Calculated properties

When Al3Ga4SbAs6 (space group R3m) is calculated with DFT-r2SCAN, the computed E_g (direct) is 0.243 eV.
When ZnGa2GeO6 (space group R3) is calculated with DFT-PBEsol, the min. optical phonon freq. at Γ (imag. as negative) is 123.0 cm^-1, the average high-frequency dielectric constant is 4.431, the long-wavelength index of refraction (isotropic average) is 2.105 and the extraordinary minus ordinary refractive index is -0.029.
We ran PBEsol+DMFT on the zinc vanadium selenide ZnV2Se4 (space group C2/m) (+1.5% biaxial strain in the (001) plane) and found that its largest lasting magnetic moment of any d shell in the paramagnetic regime is 1.001 Bohr magnetons, its maximum instantaneous local moment of a d shell is 2.074 Bohr magnetons and its mass enhancement factor is 2.133.
When alpha′-InAg3 (space group Pm-3m) (+3.6% uniaxial strain along [111], other dimensions held) is calculated with PET-OMat-S (machine-learned potential), the E(ε) − E(0) is 7.592 meV atom⁻¹ and the applied uniaxial stress (σ > 0 for tension) is 3.250 GPa.
Experiment gives unstrained NbS2 (2H, P63/mmc) a band gap of 0 eV (a metal, no gap). When 2H-NbS2 (-2% uniaxial strain along [11-20]) is calculated with r2SCAN+D3(BJ), the computed band gap is 0.00 eV.
When intermetallic Sc5Rh4Pd (space group P4/mmm) (on the lattice of Sc5Co4Pd) is calculated with DFT-r2SCAN, the electronic density of states near the Fermi level (within about 0.2 eV) is 0.404 states/eV per atom.
When the titanium niobium germanide TiNb6Ge (space group Amm2) is calculated with SCAN+rVV10 (remark: doubtful: it includes the strain energy of another functional's geometry), the formation energy from the elements is -0.14 eV per atom.
As measured, Mn3Ga (cubic D0_3, Fm-3m) has a saturation moment per atom of 0.133 μB (film, 300 K, on V-buffered MgO, possible atomic disorder). When intermetallic Mn3Ga (space group Fm-3m) is calculated with DFT-PBEsol (remark: not the ground state), the total magnetic moment per atom is 0.72 μB/atom.
We ran r2SCAN+rVV10 on intermetallic CoRh (space group Pnma) and found that its total magnetic moment per atom is 1.46 μB/atom.
We ran revM06 on C8H26Al2N4 (space group P-1) and found that its computed E_g (direct) is 6.786 eV.
When unstrained RhSn2 (I4/mcm) is measured, the volume is 19.37 Å³/atom (diffraction). When intermetallic RhSn2 (space group I4/mcm) (+1% biaxial strain in the (001) plane) is calculated with DFT-r2SCAN, the atomic volume is 20.0 Å^3/atom.
When MnCa2SbO6 (space group C2/m) (+1.2% shear strain between [001] and [010]) is calculated with DFT-HSE06 (remark: not the ground state), the hole conductivity effective mass (directional harmonic mean) is 1.118 m_0, the largest local magnetic moment (spin contribution) is 3.477 Bohr magnetons, the E(ε) − E(0) is 0.470 meV atom⁻¹ and the τ_shear is 1.062 GPa.
We ran PET-MAD-S 1.6 (machine-learned potential) on the radium strontium telluride Ra4SrTe5 (space group R-3m) and found that its atomic volume is 45.6 Å^3/atom.
When ordered Sn0.25Ge0.75O2 (space group C2/m) (+2% uniaxial strain along [100], other dimensions held) is calculated with DFT (LDA), the computed E_g (direct) is 1.040 eV.
When Zr4NbCN4 (space group R3m) (+3.6% biaxial strain in the (0001) plane) is calculated with PET-MAD-S 1.6 (machine-learned potential), the E(ε) − E(0) is 38.66 meV atom⁻¹ and the direction-averaged in-plane stress σ_ip (positive for tension) is 14.35 GPa.
When intermetallic Nb6Fe7 (space group R-3m) (at 2 GPa) is calculated with MEAM (force field), the atomic volume is 14.3 Å^3/atom.
We ran DFT-PBEsol on intermetallic Y2HfTaZn12 (space group P-6m2) and found that its atomic volume is 16.1 Å^3/atom.
When ordered MnS0.25Se0.5Te0.25 (space group Pmm2) (at 2 GPa) is calculated with DFT-PBEsol, the electronic density of states near the Fermi level (within about 0.2 eV) is 0.697 states/eV per atom, the spin polarisation near the Fermi level is -32.00 % and the largest local magnetic moment (spin contribution) is 4.116 Bohr magnetons.
We ran DFT-HSE06 on the barium lead telluride BaPb2Te3 (space group P-3m1) (+1% biaxial strain in the (0001) plane) and found that its atomic volume is 37.8 Å^3/atom.
When ordered Cu2Al0.5In0.5S3 (space group Cm) (+1% uniaxial strain along [001]) is calculated with DFT-PBEsol, the atomic volume is 18.6 Å^3/atom.
When HfZrO4 (space group Cmmm) is calculated with DFT-PBEsol, the bulk modulus is 220 GPa.
We ran DFT-PBEsol on Au2BeGeSe4 (space group Ama2) and found that its electronic density of states near the Fermi level (within about 0.4 eV) is 0.395 states/eV per atom.
When ZnSr2BN3 (space group P4/mmm) is calculated with DFT-HSE06, the electronic density of states near the Fermi level (within about 0.2 eV) is 0.044 states/eV per atom.
When the cesium aluminum sulfide CsAlS2 (space group C2/c) is calculated with DFT-HSE06, the atomic volume is 31.9 Å^3/atom.